First-principles data

| Crystal | Symmetry | System | Functional | Remark | Result | experimental value |
|---|---|---|---|---|---|---|
| C7H4BrNS | P21 | at 3 GPa | G0W0+BSE | - | n(589 nm) with excitonic effects 2.095 | - |
| Pd3Sn4 | C2/m | - | SevenNet-0 (machine-learned potential) | - | Hill-averaged shear modulus G<sub>H</sub> 17.78 GPa; Hill Young's modulus E<sub>H</sub> 49.96 GPa; Poisson's ratio (Hill) 0.405; longitudinal acoustic velocity (polycrystalline average) 3.549 km/s; isotropic aggregate V<sub>S</sub> 1.419 km/s; θ<sub>D</sub> from the mean sound velocity 172.6 K | - |
| AuCu3-type YPt<sub>3</sub> | - | - | PBEsol | - | volume per atom 16.8 Å^3/atom | volume = 16.84 Å³/atom (diffraction) |
| LiYPo<sub>2</sub> | No. 166 | - | PBEsol | - | bulk elastic modulus 34 GPa | - |
| EuRuAs | No. 129 | - | rVV10 | - | C13 49.15 GPa; C33 86.88 GPa; C44 34.60 GPa; maximum local spin moment 6.888 Bohr magnetons; Poisson's ratio (Hill) 0.258; longitudinal acoustic velocity (polycrystalline average) 3.902 km/s | - |
| ZrNiAuSi2 | I-4m2 | - | PBEsol | - | volume per atom 15.1 Å^3/atom | - |
| FeCo<sub>3</sub>Al<sub>2</sub> | No. 123 | - | PBEsol | - | ΔH<sub>f</sub> -0.42 eV/atom | - |
| Ag<sub>6</sub>Au<sub>2</sub>In | No. 71 | - | PBEsol | - | bulk elastic modulus 124 GPa | - |
| Co<sub>5</sub>Pt<sub>6</sub> | No. 71 | - | HSE06 | doubtful: it relaxed to a cell whose proportions differ from the given one's by over 8% | average DOS within approximately ±0.4 eV of the Fermi level 0.357 states/eV per atom; spin polarisation near the Fermi level -29.92 %; maximum local spin moment 2.500 Bohr magnetons | - |
| Cu<sub>2</sub>HfS<sub>2</sub>Se | No. 12 | - | PET-OMAD-S (machine-learned potential) | - | bulk elastic modulus 49 GPa | - |
| Nb2CrMn3Co6 | C2/m | - | HSE06 | doubtful: it includes the strain energy of another functional's geometry | ΔH<sub>f</sub> -0.09 eV/atom | - |
| Ge5Si3C6 | Cm | -2% biaxial strain in the (001) plane | PBEsol | - | average DOS within approximately ±0.4 eV of the Fermi level 0.113 states/eV per atom; average in-plane normal stress (+ tensile, − compressive) -6.240 GPa | - |
| Ni4V2Ge5 | Ibam | -1% uniaxial strain along [100] | r²SCAN | - | average DOS within approximately ±0.4 eV of the Fermi level 0.638 states/eV per atom; strain energy 0.940 meV/atom; applied uniaxial stress (σ > 0 for tension) -2.136 GPa | - |
| cuprite (dicopper oxide) | - | [110], [001] shear strain component = +2.25% | PBEsol | - | harmonic average of the effective mass of holes over crystal directions 0.326 m₀; strain energy 0.060 meV/atom; τ 0.096 GPa | unstrained Cu2O (Pn-3m): hole mass = 0.58 m_e (cyclotron resonance) |
| Ga6AlP6As | R3m | - | HSE06 | - | computed min. direct gap 2.283 eV | - |
| Zn2Pb2As3P | C2 | - | PET-OMat-S (machine-learned potential) | without LO-TO splitting | highest phonon wavenumber at q = 0 (without LO–TO splitting) 304 cm^-1 | - |
| NbMnIrAl | No. 216 | - | MACE-MPA-0 (machine-learned potential) | - | Hill-averaged shear modulus G<sub>H</sub> 69.61 GPa; Hill Young's modulus E<sub>H</sub> 185.1 GPa; C11 227.8 GPa; C12 158.0 GPa; C44 110.2 GPa; Poisson's ratio (Hill) 0.330 | - |
| MgCdZn<sub>4</sub>Te<sub>6</sub> | No. 156 | - | HSE06 | - | crystallographic density D<sub>x</sub> 5.237 g/cc; mean nearest-neighbour distance 2.687 Å; unit-cell parameter a 4.413 Å; unit-cell parameter c 21.88 Å; mean distance between the cadmium site and the 4 closest atoms 2.796 Å | - |
| Sc<sub>3</sub>GaAl<sub>4</sub>N<sub>8</sub> | No. 8 | +2% equibiaxial strain in (010) | r²SCAN | - | computed min. direct gap 3.662 eV | - |
| PbSrInSbO6 | F-43m | on the lattice of PbSrBiSbO6 | HSE06 | - | mean nearest-neighbour distance 2.235 Å; mean distance between the indium site and the 6 closest atoms 2.215 Å | - |
| CaCuCl4 | I4/mcm | - | r²SCAN | - | ΔH<sub>f</sub> -1.67 eV/atom | - |
| Y2MnZrS6 | R3 | spins parallel | PBEsol+U | - | magnetic moment per atom 0.50 μB/atom | - |
| CuScOTe | No. 129 | - | HSE06 | - | computed band gap 1.30 eV | - |
| CoPt | No. 164 | - | PBEsol | - | ΔH<sub>f</sub> -0.01 eV/atom | CoPt (P4/mmm): formation enthalpy = -26.8 kJ/mol (ordered) |
| SrAg<sub>4</sub>Zn | No. 187 | - | rMS-RPBEl | doubtful | average DOS within approximately ±0.2 eV of the Fermi level 0.448 states/eV per atom | - |
| CdZnO<sub>2</sub> | No. 122 | - | r2SCAN-L | doubtful: it includes the strain energy of another functional's geometry | ΔH<sub>f</sub> -1.36 eV/atom | - |
| NaTiSe<sub>2</sub> | No. 15 | - | r²SCAN | - | magnetic moment per atom 0.25 μB/atom | - |
| MgZrCoRh | No. 111 | at the lattice parameters of MgZrRuRh | MS-PBEl | - | computed band gap 0.00 eV | - |
| C<sub>2</sub>N<sub>2</sub>Te<sub>3</sub> | No. 62 | - | r2SCAN+D3(BJ) | - | conduction-band effective mass 0.64 m₀ | - |
| LuVNO | P4/mmm | - | HSE06 | - | unit-cell parameter a 3.254 Å; unit-cell parameter c 4.481 Å; crystallographic density D<sub>x</sub> 8.959 g/cc; mean nearest-neighbour distance 2.240 Å; minimum first-shell distance around O 2.240 Å; d<sub>max</sub> from O to its first coordination shell 2.301 Å | - |
| Mg2ZnO3 | I4/mmm | +1% biaxial strain in the (100) plane, other dimensions held | mBJ | doubtful | harmonic average of the effective mass of holes over crystal directions 1.001 m₀ | - |
| Sc<sub>3</sub>Pt | No. 63 | - | PET-OMat-S (machine-learned potential) | - | bulk elastic modulus 71 GPa | - |